Q: What does rVV10 give for CdGePb2O4 (I4mm)?
A: The calculated VBM–CBM gap is 0.78 eV.

Task: estimate the DFT (LDA) result for SiSb2 (Pa-3).
Answer: DOS near E_F (about ±0.4 eV) 0.396 states/eV per atom

Task: estimate the DFT (PBEsol) result for V6PtPd (Pm-3) (+0.75% (001) biaxial strain).
Answer: average volume per atom 13.5 Å^3/atom

Task: estimate the PET-OMat-S (machine-learned potential) result for beta′-Ni2TiAl.
Answer: average volume per atom 12.7 Å^3/atom

Task: estimate the SevenNet-l3i5 (machine-learned potential) result for SiGe3 (P-4m2) (remark: without LO-TO splitting).
Answer: highest phonon wavenumber at q = 0 (without LO–TO splitting) 339 cm-1

Task: estimate the optB86b-vdW result for pyrite-type PdS2.
Answer: DOS near E_F (about ±0.4 eV) 0.562 states/eV per atom

Q: What does SCAN give for Co2FeAl (Fm-3m) (remark: doubtful: it includes the strain energy of another functional's geometry)?
A: The E − E(Cmcm) is -24.91 meV per atom.

Q: What does PET-OMat-S (machine-learned potential) give for Zr3W2Si3 (P63/mcm)?
A: The E_f is -0.63 eV atom⁻¹.

Q: What does DFT (PBEsol) give for NbWMo2 (Pm) (+1% (001) biaxial strain)?
A: The DOS near E_F (about ±0.2 eV) is 0.437 states/eV per atom, the total energy per atom referenced to zero strain is 3.636 meV per atom and the average in-plane stress (tensile positive) is 4.007 GPa.

When WO3 (P4/nmm) is measured, the volume is 13.83 Å³/atom (diffraction).
Task: estimate the PET-OMat-S (machine-learned potential) result for WO3 (P4/nmm).
Answer: average volume per atom 14.3 Å^3/atom

When Li2La2Ti3O10 (I4/mmm) is measured, a = 3.83, c = 26.56 Å (powder X-ray diffraction).
Q: What does DFT (PBEsol) give for Li2La2Ti3O10 (I4/mmm)?
A: The lattice constant a is 3.836 angstrom, the unit cell dimension c is 26.25 angstrom, the crystallographic density D_x is 5.118 g cm⁻³, the ⟨d_NN⟩ is 1.976 angstrom, the smallest first-neighbour distance of titanium is 1.773 angstrom and the distance from titanium to the furthest atom in its first coordination sphere is 1.960 angstrom.

Task: estimate the HSE06@PBE result for a 2D sheet of SnSe2 (uniaxial strain of -1.2% in the sheet plane, transverse to the shortest primitive vector).
Answer: calculated minimum vertical band gap 1.740 eV

Task: estimate the DFT (PBEsol) result for HfAuAl (F-43m).
Answer: average electron effective mass 0.31 m_0

Q: What does DFT (PBEsol) give for Li3Ti8O16 (P-4m2) (uniaxially strained by +1.5% along [001])?
A: The lattice constant a is 5.880 angstrom, the unit cell dimension c is 8.478 angstrom, the crystallographic density D_x is 3.737 g cm⁻³, the ⟨d_NN⟩ is 1.968 angstrom, the smallest first-neighbour distance of titanium is 1.943 angstrom and the distance from titanium to the furthest atom in its first coordination sphere is 2.022 angstrom.

Task: estimate the DFT (PBE) result for KRb3Ni2O4 (Amm2) (+2.4% (001) biaxial strain).
Answer: distance from oxygen to the furthest atom in its first coordination sphere 1.702 angstrom and lattice strain Δd/d_0 of the (001) planes -1.107 %

Q: What does DFT (PBE) give for Ba2TiSnO6 (P4/mmm) (+4.5% strain along the [110] axis, no transverse cell relaxation) (remark: doubtful)?
A: The hole conductivity effective mass (directional harmonic mean) is 1.200 m_0.

Task: estimate the DFT (r2SCAN) result for Li8VO6 (R-3).
Answer: largest local spin magnetic moment μ_spin 1.000 μB

Task: estimate the SevenNet-0 (machine-learned potential) result for La2RuAlO6 (Fm-3m) (remark: without LO-TO splitting).
Answer: highest phonon wavenumber at q = 0 (without LO–TO splitting) 774 cm-1

Q: What does DFT (r2SCAN) give for PdPt3SiGe3 (Pm) (-1.5% biaxial strain in the (001) plane, other dimensions held)?
A: The ⟨d_NN⟩ is 2.453 angstrom, the smallest first-neighbour distance of germanium is 2.465 angstrom and the distance from germanium to the furthest atom in its first coordination sphere is 2.946 angstrom.

Q: What does PBE+U give for Ni2ZnNb2O8 (C2/c)?
A: The largest local spin magnetic moment μ_spin is 1.770 μB.

Q: What does LAK give for Mg3ZnO4 (Pm-3m) (remark: doubtful: it includes the strain energy of another functional's geometry)?
A: The E_f is -2.67 eV atom⁻¹.

Task: estimate the PBE+U result for AgBiVO4 (P4322).
Answer: E_f -1.60 eV atom⁻¹

Q: What does SevenNet-l3i5 (machine-learned potential) give for Hf3Fe6Sn2C (P-3m1)?
A: The lowest Γ-point phonon frequency excluding acoustic modes (imaginary reported as negative) is -155.6 cm-1.

Q: What does PBE+D3(BJ) give for In2AlGaSSe3 (P3m1)?
A: The E_f is -0.54 eV atom⁻¹.